PET-OMat-S (machine-learned potential) predicts that ZrTiGe2 (Pmma) has a formation energy of -0.53 eV per atom.
PBE gives Sn3Si4Ge7 (Cm) a formation energy of 0.09 eV per atom.
PBE predicts that orthorhombic AlB$_{3}$P$_{4}$ (Pmm2, no. 25) (remark: doubtful: it includes the strain energy of another functional's geometry) has a formation energy of 0.07 eV per atom.
r2SCAN predicts that trigonal CdSrBaAs$_{2}$ (P3m1, no. 156) (remark: doubtful: it includes the strain energy of another functional's geometry) has a formation energy of -1.00 eV per atom.
PBE gives cubic AuYRb$_{2}$Cl$_{6}$ (Fm$\bar{3}$m, no. 225) a formation energy of -1.72 eV per atom.
PBE gives hexagonal Al$_{2}$PBr (P$\bar{6}$m2, no. 187) (remark: doubtful: it includes the strain energy of another functional's geometry) a formation energy of -0.23 eV per atom.
PBEsol predicts that orthorhombic ordered InTe$_{0.5}$S$_{0.5}$ (Ima2, no. 46) (remark: doubtful: it includes the strain energy of another functional's geometry) has a formation energy of -0.30 eV per atom.
optB88-vdW gives tetragonal AlLiO$_{2}$ (P4$_{1}$2$_{1}$2, no. 92) a formation energy of -2.99 eV per atom. When it is measured, the formation enthalpy is -1190 kJ/mol, or -3.08 eV/atom (298 K, Kubaschewski's thermochemical tables).
revPBE predicts that rhombohedral Sn$_{2}$Cu$_{3}$Ni$_{3}$ (R$\bar{3}$m, no. 166) (remark: doubtful: it includes the strain energy of another functional's geometry) has a formation energy of -0.03 eV per atom.
WC predicts that monoclinic Ga$_{5}$N$_{2}$Sb$_{2}$As (C2, no. 5) (remark: doubtful: it includes the strain energy of another functional's geometry) has a formation energy of -0.09 eV per atom.
PBEsol gives trigonal PbSi$_{5}$C$_{4}$Ge$_{2}$ (P3m1, no. 156) a formation energy of 0.42 eV per atom.
PBE+U predicts that monoclinic V$_{2}$AuAg$_{3}$O$_{6}$ (Pc, no. 7) has a formation energy of -1.31 eV per atom.
PBE predicts that D03 Fe$_{3}$Si has a formation energy of -0.30 eV per atom. Measurements on it find a formation enthalpy of -93.8 kJ/mol, or -0.243 eV/atom (298 K).
PBE predicts that monoclinic ordered RuNiGe$_{0.75}$Si$_{1.25}$ (Pm, no. 6) (remark: doubtful: it includes the strain energy of another functional's geometry) has a formation energy of -0.40 eV per atom.
rev-vdW-DF2 gives orthorhombic Sn$_{3}$SO$_{6}$ (Cmcm, no. 63) a formation energy of -1.46 eV per atom.
r2SCAN predicts that cubic AuLi$_{2}$Sb (F$\bar{4}$3m, no. 216) has a formation energy of -0.61 eV per atom.